{"compound": "β-copper pyroarsenate", "method": "r2SCAN", "computed minimum direct band gap [eV]": 1.54}
{"compound": "hexagonal yttrium fluorosulfide", "method": "r2SCAN", "computed minimum direct band gap [eV]": 3.69}
{"compound": "LiSrBO₃", "space_group": "#14", "method": "r2SCAN", "computed minimum direct band gap [eV]": 5.41}
{"compound": "Zn₂MnPd₂O₈", "space_group": "#12", "method": "r2SCAN", "computed minimum direct band gap [eV]": 1.51}
{"compound": "Ba₄TiRu₃O₁₂", "space_group": "#166", "method": "r2SCAN", "computed minimum direct band gap [eV]": 0.44}
{"compound": "Ag₂SiP₂", "space_group": "#122", "method": "r2SCAN", "computed minimum direct band gap [eV]": 0.38}
{"compound": "bismuth manganese oxynitrate (Bi₃Mn₄O₁₂(NO₃))", "space_group": "#149", "method": "r2SCAN+U+rVV10", "computed minimum direct band gap [eV]": 1.58, "computed SOC-corrected band gap [eV]": 1.46}
{"compound": "TlLaSnBr₆", "space_group": "#163", "method": "r2SCAN+rVV10", "computed minimum direct band gap [eV]": 3.12, "computed SOC-corrected band gap [eV]": 2.97}
{"compound": "orthorhombic bismuth triborate", "method": "r2SCAN", "computed minimum direct band gap [eV]": 4.63, "computed SOC-corrected band gap [eV]": 3.46, "expt.": "BiB3O6 (C2): band gap = 4.55 eV (single crystal)"}
{"compound": "Ca₂BiScO₆", "space_group": "#14", "method": "r2SCAN", "computed minimum direct band gap [eV]": 2.82, "computed SOC-corrected band gap [eV]": 2.72}
{"compound": "AlSbO₃", "space_group": "#148", "method": "r2SCAN+rVV10", "computed minimum direct band gap [eV]": 3.88, "computed SOC-corrected band gap [eV]": 3.08}
{"compound": "Bi₃TaO₇", "space_group": "#2", "method": "r2SCAN", "computed minimum direct band gap [eV]": 3.24, "computed SOC-corrected band gap [eV]": 2.64}
{"compound": "CaFeP₂O₇", "space_group": "#2", "method": "r2SCAN+U", "computed minimum direct band gap [eV]": 3.52}
{"compound": "Sr₂MgF₆", "space_group": "#139", "method": "r2SCAN", "computed minimum direct band gap [eV]": 7.68}
{"compound": "PbPdF₄", "space_group": "#140", "method": "r2SCAN", "computed minimum direct band gap [eV]": 1.54, "computed SOC-corrected band gap [eV]": 1.26}
{"compound": "PrBi₂O₄Cl", "space_group": "#123", "method": "r2SCAN", "remark": "4f levels left out", "computed minimum direct band gap [eV]": 2.04, "computed SOC-corrected band gap [eV]": 1.56, "computed smallest direct gap including spin–orbit coupling (SOC) [eV]": 1.91}
{"compound": "Li₃Ba₂NbN₄", "space_group": "#15", "method": "r2SCAN", "computed minimum direct band gap [eV]": 2.93}
{"compound": "PtSn₃S₈", "space_group": "#166", "method": "r2SCAN+rVV10", "computed minimum direct band gap [eV]": 1.40, "computed SOC-corrected band gap [eV]": 1.18}
{"compound": "FeCr2S4", "space_group": "C2/m", "method": "r2SCAN", "computed minimum direct band gap [eV]": 0.13}
{"compound": "alpha-calcium zinc phosphate", "method": "r2SCAN", "computed minimum direct band gap [eV]": 4.66}
{"compound": "NH₄FePO₄·H₂O", "space_group": "#7", "method": "r2SCAN+U+rVV10", "computed minimum direct band gap [eV]": 3.34}
{"compound": "Ca₇H₁₂Cl₂", "space_group": "#174", "method": "r2SCAN", "computed minimum direct band gap [eV]": 4.32}
{"compound": "strontium hexafluoroaurate (SrAu₂F₁₂)", "space_group": "#115", "method": "r2SCAN+rVV10", "computed minimum direct band gap [eV]": 2.28, "computed SOC-corrected band gap [eV]": 2.18}
{"compound": "MgAu2(SO4)4", "space_group": "Fdd2", "method": "r2SCAN", "computed minimum direct band gap [eV]": 2.31, "computed SOC-corrected band gap [eV]": 2.34}
{"compound": "Li₅AlS₄", "space_group": "#11", "method": "r2SCAN", "computed minimum direct band gap [eV]": 4.35}
{"compound": "Ba2Ca2Cu3HgO8", "space_group": "P4/mmm", "method": "r2SCAN", "computed minimum direct band gap [eV]": 1.00, "computed SOC-corrected band gap [eV]": 0.15}
{"compound": "Al₂(CN₂)₃", "space_group": "#167", "method": "r2SCAN", "computed minimum direct band gap [eV]": 3.44}
{"compound": "AgCuVO4", "space_group": "Pnma", "method": "r2SCAN", "computed minimum direct band gap [eV]": 1.12}
{"compound": "Sr₅Au₂O₈", "space_group": "#139", "method": "r2SCAN", "computed minimum direct band gap [eV]": 1.73, "computed SOC-corrected band gap [eV]": 1.71}
{"compound": "Ag₅Co₂F₁₂", "space_group": "#12", "method": "r2SCAN+U", "computed minimum direct band gap [eV]": 0.21}
{"compound": "Li₂CuW₂O₈", "space_group": "#2", "method": "r2SCAN", "computed minimum direct band gap [eV]": 1.51, "computed SOC-corrected band gap [eV]": 1.46}
{"compound": "BaCd2P2", "space_group": "P-3m1", "method": "r2SCAN+rVV10", "computed minimum direct band gap [eV]": 1.24, "expt.": "band gap = 1.46 eV (powder, photoluminescence)"}